| formula | space group | system | theory | remark | result | experiment |
|---|---|---|---|---|---|---|
| SnS2 | R-3m | Fe substituting for Sn (site 1 of 2), 1 in 12 | LDA+U | doubtful: the moment doesn't fit the electron count, so bands are partly filled on this k-mesh | calculated largest gap near EF 0.291 eV; calculated HOMO-LUMO gap 0.000 eV | undoped SnS2 (berndtite, P-3m1): band gap = 2.1 eV |
| As₃GaIn₄P₂ | C2, monoclinic | Hg atom occupying an In lattice site (next to 3 As and 1 P), sublattice concentration 1/12 | SG4 | - | calculated HOMO-LUMO gap 0.000 eV | - |
| PtRh₄Ti₅(101) surface | P4/mmm, tetragonal | t_film = 11.4 Å | r2SCAN meta-GGA | - | surface energy per unit area 2.22 J/m2 | - |
| CrIr₆V | P6̄m2, hexagonal | - | TASK | - | DOS within ~0.4 eV of EF 0.611 states/eV per atom | - |
| YAg2GaAl | P4/nmm | - | PET-OMAD-S (machine-learned potential) | without LO-TO splitting | highest optical phonon frequency at Γ 294 cm-1 | - |
| Y6GeP2Se3 | P-1 | neutral Se interstitial, 36-atom cell, from the pure elements | DFT (PBEsol) | doubtful: it relaxed to a cell whose proportions differ from the given one's by over 8% | E_f 2.21 eV | - |
| InNb₂Rh₂Sb(110) surface | I4̄2d, tetragonal | t_film = 6.5 Å | MGGAC | - | work function 4.28 eV | - |
| UBiTe | P4/nmm | (001) surface, 8.9 Å film | DFT-LDA | - | net magnetization 0.86 μ_B/atom | - |
| Ni₆TaZn | P6̄m2, hexagonal | - | HSE12 | doubtful: the average over energy may be far from the value at the Fermi level itself, and can even change the other way | DOS within ~0.4 eV of EF 0.256 states/eV per atom | - |
| rock-salt PbPo(001) surface | - | t_film = 13.1 Å | LAK | doubtful: it includes the strain energy of another functional's geometry | surface energy per unit area 0.12 J/m2 | - |
| Pb4SnSeTe4 | R-3m | (11-20) surface, 6.7 Å film | DFT-LDA | - | work function 4.45 eV | - |
| C₄NbTa₂Ti | P4/mmm, tetragonal | - | r2SCAN+SOC | - | DOS within ~0.4 eV of EF 0.308 states/eV per atom | - |
| Ni₂PdPt | - | slab model of the (112̄0) surface, slab thickness of about 8 Å | DFT (PBEsol) | - | a 4.620 Å; lattice parameter b 8.499 Å; mean nearest-neighbour (NN) spacing 2.497 Å; thickness between the outermost atoms 6.700 Å | - |
| Pt₃Sn | P6₃/mmc, hexagonal | - | PET-OMat-S (machine-learned potential) | - | average volume per atom 16.7 Å^3/atom | Pt3Sn (Pm-3m): volume = 16.00 Å³/atom (diffraction) |
| Se(111) surface | Pm3̄m, cubic | t_film = 9.7 Å | vdW-DF3-opt1 | - | surface energy per unit area 0.44 J/m2 | Se (P3121): mean surface energy = 0.291 J/m² (sessile drop) |
| ScAuOSe | P21 | neutral O vacancy (site 1 of 2), 32-atom cell | HSE06 hybrid DFT | - | calculated HOMO-LUMO gap 1.163 eV | - |
| Ru5Co2 | R-3m | Ni substituting for Ru (site 3 of 3), 20% Ni | PBEsol+DMFT | - | largest paramagnetic-state d-shell local moment at long times 0.650 μB; largest equal-time local magnetic moment of any d shell 1.603 μB | - |
| tetragonal CdCu₂GeSe₄ | - | Ru atom occupying a Cu lattice site, 10% Ru doping | r2SCAN0 | - | calculated largest gap near EF 1.404 eV; calculated HOMO-LUMO gap 1.404 eV; M_tot per cell 2.998 μB; largest atomic spin magnetic moment 2.221 μB | undoped CdCu2GeSe4 (I-42m): band gap = 1.14 eV (powder, external quantum efficiency edge) |
| Al₅As₇Ga₂ | Cm, monoclinic | - | HSE06 hybrid DFT | - | calculated largest gap near EF 2.092 eV; calculated HOMO-LUMO gap 2.092 eV | - |
| FeNbNi₂ | I4/mmm, tetragonal | - | PET-OMat-S (machine-learned potential) | - | ΔHf -0.15 eV per atom | - |
| AlMnNiRu | F4̄3m, cubic | - | rVV10 | - | DOS within ~0.4 eV of EF 0.704 states/eV per atom; spin polarization near EF 59.74 %; largest atomic spin magnetic moment 3.118 μB | - |
| Mo₂ReSSe₅ | Cm, monoclinic | nanosheet, 1-layer-thick film | r2SCAN+SOC | doubtful: the average over energy may be far from the value at the Fermi level itself, and can even change the other way | DOS within ~0.2 eV of EF 0.583 states/eV per atom | - |
| LaMgSn | P4/nmm, tetragonal | - | DFT (PBEsol) | without LO-TO splitting | highest optical phonon frequency at Γ 239 cm-1 | - |
| Al₄W | Cm, monoclinic | Na atom occupying a W lattice site (11-fold site), sublattice concentration 1/6 | N12 | doubtful: it includes the strain energy of another functional's geometry | energy of substitution 2.60 eV | - |
| CuHf₄Zn₃ | P4/mmm, tetragonal | neutral Hf vacancy (14-fold site), relative to the pure elements, supercell of 32 atoms | SevenNet-0 (machine-learned potential) | - | E_f 1.84 eV | - |
| F₆Tl₂Zr(101̄0) surface | P3̄m1, trigonal | t_film = 5.3 Å | r2SCAN meta-GGA | - | surface energy per unit area 0.17 J/m2 | - |
| Ba₃O₉Sn₂Ti | P3̄m1, trigonal | Ga atom occupying a Sn lattice site, sublattice concentration 1/4 | DFT-LDA | doubtful: it includes the strain energy of another functional's geometry | energy of substitution 1.56 eV | - |
| Ag2AuGaF6 | C2/m | - | DFT (PBEsol) | doubtful | harmonic mean of the directional hole effective masses 2.183 m_0 | - |
| AgBiNi₃Sn₂(010) surface | Cm, monoclinic | t_film = 4.2 Å | r2SCAN+rVV10 | doubtful: it includes the strain energy of another functional's geometry | surface energy per unit area 1.09 J/m2 | - |
| PdSb₄Si₂Ti₈ | C2, monoclinic | neutral Pd on the Sb site, relative to the pure elements, supercell of 30 atoms | HSE06 hybrid DFT | doubtful: it includes the strain energy of another functional's geometry | E_f 1.65 eV | - |
| N₃Sc₂Ti₂ | P1̄, triclinic | P atom occupying a N lattice site (next to 3 Sc and 3 Ti), sublattice concentration 1/15 | GAM | doubtful: it includes the strain energy of another functional's geometry | energy of substitution 2.32 eV | - |
| MoRuSi₃VZr₃ | Pm, monoclinic | - | DFT-LDA | doubtful: it includes the strain energy of another functional's geometry | ΔHf -0.76 eV per atom | - |